Compound & Symmetry & Functional & Remark & Bulk modulus [GPa] & measured \\
\hline
InGa3AlPAs4 & Cm & PET-OMat-S (machine-learned potential) & - & 60 & - \\
NaAg2In3S6 & C2/m & PBEsol & - & 69 & - \\
BaSrZrTiO6 & F-43m & PBEsol & - & 173 & - \\
Sn2GeSiO8 & Pm & SevenNet-0 (machine-learned potential) & - & 212 & - \\
CdZn4S4Se & R3m & PBE & - & 62 & - \\
ordered InP0.5Sb0.5 & Cm & PBE & - & 46 & - \\
Hf2Zr3SiCN3 & Imm2 & PET-MAD-S 1.6 (machine-learned potential) & - & 192 & - \\
RbKTc2O8 & I-4 & SevenNet-l3i5 (machine-learned potential) & - & 16 & - \\
KAgO2 & P2_1/c & MACE-MPA-0 (machine-learned potential) & - & 51 & - \\
IrNiSi2 & Pmm2 & MACE-MPA-0 (machine-learned potential) & - & 175 & - \\
BiSbI6 & R3 & PBE+D3(BJ) & - & 12 & - \\
Nb2Cd3SbP3 & R3m & PET-OMAD-S (machine-learned potential) & - & 92 & - \\
YTh3N4 & Pm-3m & PBEsol & - & 187 & - \\
In4GaB3Al2Sb10 & C2 & PET-OMat-S (machine-learned potential) & - & 51 & - \\
TlInV2O6 & R3 & PET-OMat-S (machine-learned potential) & - & 9 & - \\
Al4Ni3Ag & R-3m & EAM (force field) & doubtful: it relaxed to a cell whose proportions differ from the given one's by over 8% & 109 & - \\
TiSn2Si3O12 & P2 & SevenNet-0+D3(BJ) (machine-learned potential) & - & 23 & - \\
lanthanum ferrite & Pm-3m & MACE-MPA-0 (machine-learned potential) & - & 172 & LaFeO3 (Pnma): bulk modulus 175 GPa (powder, 110 K, high-pressure neutron diffraction to 6.4 GPa) \\
Ru3Rh & Pmmn & SevenNet-l3i5 (machine-learned potential) & - & 285 & - \\
Cs3KCl2I2 & I4/mmm & PET-OMAD-S (machine-learned potential) & - & 13 & - \\
Ta2VN3 & P-6 & PET-MAD-S 1.6 (machine-learned potential) & - & 263 & - \\
In2AlGaSb4 & Pm & PET-OMAD-S (machine-learned potential) & - & 45 & - \\
Ru2CoNi & Pmmm & PBEsol & - & 290 & - \\
Zr3TiPd4Sn4 & P-43m & PBEsol & - & 132 & - \\